Calculated properties

Q: What does PBEsol give for ScInN2 (space group I-42d)?
A: The hole effective mass mh* harmonically averaged over directions is 1.642 m₀, the Hill-averaged shear modulus GH is 43.84 GPa, the VRH Young's modulus is 119.2 GPa, the c11 is 171.8 GPa and the c12 is 122.6 GPa.

Q: What does HSE06 give for PtS (space group P42/mmc) (+0.5% uniaxial strain along [001])?
A: The theoretical bandgap is 1.63 eV.
When unstrained PtS (P42/mmc) is measured, the optical gap is 0.8 eV (300 K, direct).

Task: estimate the HSE06@PBE result for ordered InP0.5As0.5 (space group P-4m2).
Answer: theoretical smallest direct gap 0.767 eV

Q: What does r2SCAN give for Ta3MoC2 (space group P3m1)?
A: The c33 is 515.1 GPa, the c44 is 124.7 GPa, the intraband plasma frequency ωp (isotropic average) is 4.289 eV, the intraband plasma energy for polarisation parallel to the basal plane is 4.110 eV, the free-carrier plasma energy in the c direction is 4.626 eV and the direction-averaged ρλ is 17.64 10⁻¹⁶ Ω m².

Task: estimate the PBEsol result for D022-Ga3Ti (biaxially strained by +0.5% in the (001) plane).
Answer: electronic density of states near the Fermi level (within about 0.2 eV) 0.367 states/eV per atom, Fermi-surface average of vF 5.417 10⁵ m/s, intraband plasma frequency ωp (isotropic average) 4.587 eV, intraband plasma energy for polarisation parallel to the basal plane 4.748 eV, free-carrier plasma energy in the c direction 4.248 eV and direction-averaged ρλ 14.35 10⁻¹⁶ Ω m²

Task: estimate the WC result for Si2GeC (space group P-4m2).
Answer: electronic density of states near the Fermi level (within about 0.4 eV) 0.158 states/eV per atom

Q: What does Tersoff (force field) give for Ge3Si (space group P-4m2) (+4.5% uniaxial strain along [001], other dimensions held)?
A: The elastic strain energy is 18.42 meV/atom and the uniaxial stress σ (positive in tension) is 5.822 GPa.

Task: estimate the MS2 result for Zn2MgO3 (space group I4/mmm) (uniaxial strain ∥ [001]: -0.75%).
Answer: elastic strain energy 0.257 meV/atom and uniaxial stress σ (positive in tension) -1.347 GPa

Q: What does PET-OMat-S (machine-learned potential) give for hcp Hf (biaxially strained by -2% in the (0001) plane)?
A: The average volume per atom is 21.8 Å³/atom.
In experiments on unstrained Hf (P63/mmc), the volume is 22.35 Å³/atom (diffraction).

Task: estimate the LDA result for ZnO (space group F-43m) (biaxially strained by +1% in the (111) plane).
Answer: elastic strain energy 1.826 meV/atom and average in-plane stress (tensile positive) 2.529 GPa

Q: What does r2SCAN+SOC give for RuIrGeV (space group P4mm)?
A: The electronic density of states near the Fermi level (within about 0.2 eV) is 0.782 states/eV per atom and the Fermi-surface average of vF is 3.786 10⁵ m/s.

Task: estimate the r2SCAN result for Al2LaAs2 (space group P-3m1).
Answer: density 5.019 g/cm³, nearest-neighbor distance averaged over all atoms 2.630 Å, a 4.444 Å, lattice parameter c 6.629 Å and ⟨d⟩ from the As site to its 4 NNs 2.564 Å

Task: estimate the LDA result for rutile GeO2 (space group P4_2/mnm) (biaxially strained by +4.5% in the (100) plane).
Answer: elastic strain energy 41.20 meV/atom and average in-plane stress (tensile positive) 15.47 GPa

Task: estimate the PBEsol result for GaAlSb2 (space group P-4m2).
Answer: average volume per atom 29.0 Å³/atom

Task: estimate the PBEsol result for zinc-blende CdTe (space group F-43m) (biaxially strained by -1.2% in the (001) plane).
Answer: density 5.873 g/cm³, nearest-neighbor distance averaged over all atoms 2.804 Å, minimum first-shell coordination distance d_min of Te 2.804 Å, longest Te–neighbour distance in the first coordination sphere 2.804 Å and out-of-plane strain normal to (001) 1.609 %
In the lab, unstrained CdTe (F-43m) shows a density of 5.8 g/cm³ (approximate, rounded value).

Task: estimate the PBEsol result for zinc-blende CdSe.
Answer: density 5.626 g/cm³, nearest-neighbor distance averaged over all atoms 2.637 Å, a 6.091 Å and ⟨d⟩ from the Cd site to its 4 NNs 2.637 Å
Experimentally, CdSe (F-43m) has a density of 5.74 g/cm³ (zincblende, 300 K) and a = 6.05 Å (cubic, 300 K).

Task: estimate the HSE06 result for delafossite RhCuO2 (space group R-3m) (biaxially strained by +1.6% in the (0001) plane).
Answer: theoretical bandgap 2.22 eV
Measurements on RhCuO2 (R-3m) find an optical gap of 1.9 eV (roughly, at an unstated temperature, by diffuse reflectance, on a powder).

Task: estimate the LDA result for ordered Cd0.5Zn0.5Se (space group P-4m2).
Answer: electron effective mass 0.06 m₀

Q: What does PBEsol give for Nb3Ag (space group Pm-3m) (on the lattice of W3Ag)?
A: The nearest-neighbor distance averaged over all atoms is 2.806 Å and the ⟨d⟩ from the Nb site to its 12 NNs is 2.806 Å.

Q: What does PBEsol give for defect chalcopyrite Al2ZnSe4 (remark: doubtful)?
A: The hole effective mass mh* harmonically averaged over directions is 0.410 m₀.

Task: estimate the r2SCAN result for WTaC (space group P3m1).
Answer: average volume per atom 13.1 Å³/atom

Q: What does PET-MAD-S 1.6 (machine-learned potential) give for InScBiN3 (space group I4mm)?
A: The c44 is 87.08 GPa, the ν_VRH is 0.265, the longitudinal acoustic velocity (polycrystalline average) is 5.125 km s⁻¹, the shear sound speed (polycrystalline) is 2.898 km s⁻¹ and the Debye temperature from elastic constants is 400.8 K.

Q: What does RPBE give for alpha-Ti (space group P63/mmc) (at 12 GPa) (remark: doubtful)?
A: The Fermi-surface average of vF is 2.682 10⁵ m/s.

Q: What does LDA give for antiperovskite Ca3NSb (using the Ca3NBi cell parameters)?
A: The electron effective mass is 0.15 m₀.

Task: estimate the PBEsol result for ScY3B8 (space group P6/mmm).
Answer: average volume per atom 11.4 Å³/atom

Task: estimate the LAK result for Heusler SnAg2Li (space group Fm-3m).
Answer: average volume per atom 19.8 Å³/atom
When it is measured, the volume is 17.90 Å³/atom (293 K, diffraction).

Task: estimate the GLLB-SC result for pyrite FeS2 (space group Pa-3) (at a pressure of 10 GPa) (remark: doubtful).
Answer: hole effective mass mh* harmonically averaged over directions 1.930 m₀

Task: estimate the r2SCAN result for WTiN2 (space group P-6m2) (remark: doubtful).
Answer: phonon contribution to the basal-plane electrical resistivity at 300 K 25.32 micro-ohm cm, e-ph resistivity at 300 K (I ∥ c) 54.82 micro-ohm cm, dimensionless electron–phonon coupling λel-ph 0.096 and mean free path le of conduction electrons at 300 K 20.05 nm

Q: What does PBEsol give for rock-salt BaTe (space group Fm-3m) (-2% biaxial strain in the (110) plane)?
A: The ν_VRH is 0.279, the longitudinal acoustic velocity (polycrystalline average) is 3.354 km s⁻¹, the shear sound speed (polycrystalline) is 1.857 km s⁻¹ and the Debye temperature from elastic constants is 178.7 K.

Task: estimate the rev-vdW-DF2 result for α′-InAg3 (space group Pm-3m) (at a pressure of 7.5 GPa).
Answer: Fermi-surface average of vF 12.88 10⁵ m/s

Q: What does PBEsol give for Pb3CaTe4 (space group Pm-3m)?
A: The average volume per atom is 33.1 Å³/atom.

Q: What does r2SCAN+rVV10 give for antifluorite Li2Te (space group Fm-3m)?
A: The average volume per atom is 22.8 Å³/atom.
In experiments on it, the volume is 22.93 Å³/atom (diffraction).